| crystal | symmetry | theory | formation energy per atom [eV atom⁻¹] | lab value |
|---|---|---|---|---|
| Pr<sub>3</sub>Ga<sub>3</sub>Ge<sub>2</sub>O<sub>10</sub>S<sub>3</sub> | P-62c | r2SCANh | -2.38 | - |
| cubic BaZrO3 | Pm-3m | RPBE | -3.10 | formation enthalpy = -1780 kJ/mol (298 K, Barin's thermochemical tables) |
| AlH<sub>3</sub> | R-3c | AM05 | 0.05 | formation enthalpy = -2.75 kcal/mol, or -0.0298 eV/atom (hexagonal, 298 K) |
| cubic Tl<sub>2</sub>Cd<sub>2</sub>(SO<sub>4</sub>)<sub>3</sub> | - | r2SCAN+rVV10 | -1.52 | - |
| pseudobrookite-type MgTi<sub>2</sub>O<sub>5</sub> | - | MS2 | -3.13 | formation enthalpy = -2509.3 kJ/mol, or -3.251 eV/atom (298 K, solution calorimetry) |
| YGG (Y<sub>3</sub>Ga<sub>5</sub>O<sub>12</sub>) | - | revPBE | -2.37 | - |
| terbium iron garnet (Tb<sub>3</sub>Fe<sub>5</sub>O<sub>12</sub>) | - | revTPSS | -2.18 | - |
| AgSbO3 | Fd-3m | GGA-PBE | -0.94 | - |
| monoclinic GeP | C2/m | r2SCAN+D3 | -0.02 | formation enthalpy = -21 kJ/mol (298.15 K) |
| UB<sub>4</sub> | P4/mbm | BEEF-vdW, with its ensemble's spread | -0.55 | formation enthalpy = -245.6 kJ/mol (tetragonal, 298 K) |
| chalcopyrite CuGaS<sub>2</sub> | - | r2SCAN+D3 | -0.71 | - |
| LiH | Fm-3m | AM05 | -0.38 | formation enthalpy = -90.5 kJ/mol (fcc) |